DFT results

## AuCuSn2 [P-6m2]
PBEsol results
a-axis lattice constant: 4.228 angstrom
c: 10.53 angstrom

## Cs2Ga2Cl3F3 [R3m]
PBEsol results
remark: doubtful
electron effective mass: 0.61 m₀

## (11-20)-oriented TiBi2AlO6 surface [R-3], slab thickness = 11.1 Å
r2SCAN results
surface energy γ: 0.34 J m-2

## (10-10)-oriented Mg3SeTe2 surface [P63mc], slab thickness = 7.8 Å
HSE06@PBE results
CBM depth below vacuum: 3.20 eV

## (11-20)-oriented MgZr surface [R-3m], slab thickness = 9.1 Å
optB88-vdW results
workfunction: 3.55 eV

## galena (PbS) [Fm-3m]
r2SCAN results
Hill shear modulus: 32.88 GPa
VRH-averaged elastic modulus E: 83.39 GPa
elastic constant C11: 142.9 GPa
elastic constant C12: 18.40 GPa
elastic constant C44: 20.82 GPa
Poisson's ratio (Hill): 0.268
experimental value: shear modulus 32.6 GPa (galena), Young's modulus 84 GPa (cubic, polycrystal, 293 K), C11 127 GPa (rock salt, 300 K), C12 29.8 GPa (galena, single crystal, 298 K), C44 24.8 GPa (cubic), Poisson's ratio 0.276 (isotropic average of measured elastic constants)

## WMoSi4 [Cmmm], (010) surface, 11.8 Å film
PBE results
near-Fermi-level density of states (DOS, window half-width ≈ 0.2 eV): 0.414 states/eV per atom

## (110)-oriented Li2LuIn surface [Fm-3m], slab thickness = 7.2 Å
PBE results
mean nearest-neighbour distance: 2.860 angstrom
z_max − z_min of the slab's atomic positions: 5.658 angstrom
minimum interatomic distance: 2.816 angstrom